## Ag2CrF6 (C2/m)
r²SCAN+U results
remark: the magnetic order is undecided
maximum local magnetic moment: 1.76 μB
saturation magnetization: 0.19 T
ferromagnetic stabilization energy relative to the lowest competing magnetic order: 2 meV per magnetic atom

## MgMn4O5 (I-4m2)
PBE results
maximum local magnetic moment: 3.67 μB
saturation magnetization: 0.00 T
ferromagnetic stabilization energy relative to the lowest competing magnetic order: -372 meV per magnetic atom

## zirconium(III) chloride (R-3c)
r²SCAN+rVV10 results
maximum local magnetic moment: 0.57 μB
saturation magnetization: 0.12 T
absolute spin polarisation at the Fermi level: 100 %
ferromagnetic stabilization energy relative to the lowest competing magnetic order: 9 meV per magnetic atom

## Cu2O(OH)F (Cc)
r2SCAN results
maximum local magnetic moment: 0.65 μB
saturation magnetization: 0.00 T
ferromagnetic stabilization energy relative to the lowest competing magnetic order: -28.1 meV per magnetic atom

## CaFe(CN)2 (R-3m)
r2SCAN results
maximum local magnetic moment: 2.22 μB
saturation magnetization: 0.00 T
absolute spin polarisation at the Fermi level: 0.0 %
ferromagnetic stabilization energy relative to the lowest competing magnetic order: -19 meV per magnetic atom

## Ce2Co2Zn (Cmce)
r2SCAN results
remark: the magnetic order is undecided
maximum local magnetic moment: 0.31 μB
saturation magnetization: 0.10 T
absolute spin polarisation at the Fermi level: 54 %
ferromagnetic stabilization energy relative to the lowest competing magnetic order: 1 meV per magnetic atom

## Gd2AuGe6 (C2/m)
r2SCAN results
maximum local magnetic moment: 7.09 μB
saturation magnetization: 0.00 T
absolute spin polarisation at the Fermi level: 0.0 %
ferromagnetic stabilization energy relative to the lowest competing magnetic order: -7 meV per magnetic atom

## NbSeBr (R3m)
r²SCAN+D4 results
maximum local magnetic moment: 0.45 μB
saturation magnetization: 0.08 T
ferromagnetic stabilization energy relative to the lowest competing magnetic order: 0.0 meV per magnetic atom

## La3FeO5 (Cm)
r²SCAN+U results
maximum local magnetic moment: 2.69 μB
saturation magnetization: 0.00 T
ferromagnetic stabilization energy relative to the lowest competing magnetic order: -9 meV per magnetic atom

## LiV3S6 (P-1)
r2SCAN results
maximum local magnetic moment: 1.28 μB
saturation magnetization: 0.00 T
absolute spin polarisation at the Fermi level: 0.0 %

## KCr(CO3)2 (R-3)
r2SCAN results
remark: the magnetic order is undecided
maximum local magnetic moment: 2.44 μB
saturation magnetization: 0.29 T
ferromagnetic stabilization energy relative to the lowest competing magnetic order: 0.0 meV per magnetic atom

## Zr3TiCdAl2 (Pmmm)
r2SCAN results
maximum local magnetic moment: 0.49 μB
saturation magnetization: 0.00 T
absolute spin polarisation at the Fermi level: 0.0 %
ferromagnetic stabilization energy relative to the lowest competing magnetic order: -11.2 meV per magnetic atom

## NaMn3O4 (Pm-3m)
PBE+U results
maximum local magnetic moment: 4.16 μB
saturation magnetization: 0.61 T
absolute spin polarisation at the Fermi level: 33 %
ferromagnetic stabilization energy relative to the lowest competing magnetic order: -30 meV per magnetic atom

## chromium dibromide (I4_1/a)
r²SCAN+U+rVV10 results
maximum local magnetic moment: 3.58 μB
saturation magnetization: 0.00 T
ferromagnetic stabilization energy relative to the lowest competing magnetic order: -1 meV per magnetic atom

## Li2FeO3 (Fdd2)
HSE06 results
maximum local magnetic moment: 3.99 μB
saturation magnetization: 0.23 T
ferromagnetic stabilization energy relative to the lowest competing magnetic order: -8 meV per magnetic atom

## vanadium trioxide (Ibca)
r²SCAN+U results
remark: the magnetic order is undecided
maximum local magnetic moment: 1.54 μB
measured: V2O3 (monoclinic): ordered moment = 1.2 μB (for V, low-temperature phase)

## Ca2MnPCl3 (P3m1)
r2SCAN results
maximum local magnetic moment: 3.87 μB
saturation magnetization: 0.00 T
ferromagnetic stabilization energy relative to the lowest competing magnetic order: -388 meV per magnetic atom

## Nd2FeOs3B4 (C2)
PBE results
remark: 4f moments left out
maximum local magnetic moment: 0.31 μB
saturation magnetization: 0.02 T
absolute spin polarisation at the Fermi level: 22 %
ferromagnetic stabilization energy relative to the lowest competing magnetic order: 0.0 meV per magnetic atom

## Li4CoFe3O8 (C2/m)
r²SCAN+U results
maximum local magnetic moment: 4.00 μB
saturation magnetization: 1.53 T
ferromagnetic stabilization energy relative to the lowest competing magnetic order: 1 meV per magnetic atom

## barium rhodate (Cmcm)
r2SCAN results
remark: the magnetic order is undecided
maximum local magnetic moment: 0.48 μB
saturation magnetization: 0.17 T
absolute spin polarisation at the Fermi level: 100 %
ferromagnetic stabilization energy relative to the lowest competing magnetic order: 2 meV per magnetic atom

## copper hydroxide fluoride (P2_1)
r2SCAN results
maximum local magnetic moment: 0.67 μB
saturation magnetization: 0.00 T
ferromagnetic stabilization energy relative to the lowest competing magnetic order: -40 meV per magnetic atom

## EuCo2As2 (I4/mmm)
PBE results
maximum local magnetic moment: 6.71 μB
saturation magnetization: 1.14 T
absolute spin polarisation at the Fermi level: 27 %
ferromagnetic stabilization energy relative to the lowest competing magnetic order: 2 meV per magnetic atom
measured: saturation moment per atom = 1.406 μB (ThCr2Si2-type tetragonal, 2 K, high-field magnetisation)

## Rb2AuSn (Cmcm)
r2SCAN results
maximum local magnetic moment: 0.04 μB
saturation magnetization: 0.01 T
absolute spin polarisation at the Fermi level: 11 %

## SrFe2O(BO3)2 (R-3)
r²SCAN+U results
maximum local magnetic moment: 3.68 μB
saturation magnetization: 0.00 T
ferromagnetic stabilization energy relative to the lowest competing magnetic order: -165 meV per magnetic atom